* hexagonal Na<sub>2</sub>PbSnO<sub>4</sub> in P-6m2, No. 187, at p = 2.5 GPa: DFT-PBE volume 16.0 Å^3/atom
* tetragonal HfZrN<sub>2</sub> in P4/mmm, No. 123: PET-OMAD-S (machine-learned potential) volume 11.6 Å^3/atom
* triclinic SiGe<sub>3</sub>N<sub>4</sub>O<sub>2</sub> in P1, No. 1, uniaxial [010] strain of +0.8%: DFT-PBE volume 13.8 Å^3/atom
* trigonal Ge<sub>4</sub>S<sub>3</sub>SeTe<sub>4</sub> in P3m1, No. 156: rev-vdW-DF2 volume 24.2 Å^3/atom
* monoclinic ZrSn<sub>2</sub>GeSi<sub>2</sub>N<sub>8</sub> in Pm, No. 6, uniaxial [001] strain of -4.5%: DFT (LDA) volume 13.3 Å^3/atom
* rhombohedral Co<sub>3</sub>Ge<sub>2</sub>Se<sub>2</sub> in R-3m, No. 166, uniaxial [0001] strain of -2.4%: PET-OMat-S (machine-learned potential) volume 14.9 Å^3/atom
* orthorhombic HfCoSi<sub>4</sub> in Amm2, No. 38: DFT-PBE volume 14.2 Å^3/atom
* purple plague (AuAl<sub>2</sub>): DFT-PBEsol volume 18.0 Å^3/atom [measured: volume 18.00 Å³/atom (diffraction)]
* GeO2 in I41/amd: rigid-ion Morse (force field) volume 10.2 Å^3/atom [measured: GeO2 (P42/mnm): volume 9.20 Å³/atom (diffraction)]
* CrTeO6 in P4/mbm, No. 127: DFT-r2SCAN volume 12.1 Å^3/atom
* hexagonal TiWN<sub>2</sub> in P-6m2, No. 187, P-6m2 atomic arrangement with 8% mixed pairs: PET-MAD-S 1.6 (machine-learned potential) volume 9.9 Å^3/atom
* rutile (TiO<sub>2</sub>), under biaxial strain of +3% in the (001) plane: GFN1-xTB (tight binding) volume 9.7 Å^3/atom [measured: unstrained TiO2 (P42/mnm): volume 10.41 Å³/atom (diffraction)]
* orthorhombic ZrTi<sub>2</sub>TaSi<sub>8</sub> in C222, No. 21: DFT-r2SCAN volume 14.8 Å^3/atom
* chalcopyrite MgSiN<sub>2</sub>, uniaxial [110] strain of -1.5%: PET-MAD-S 1.6 (machine-learned potential) volume 10.5 Å^3/atom
* CdI2-type HfS<sub>2</sub>, under biaxial strain of -0.5% in the (0001) plane: DFT (LDA) volume 20.5 Å^3/atom
* Cd2STe in P3m1: DFT-PBEsol volume 29.3 Å^3/atom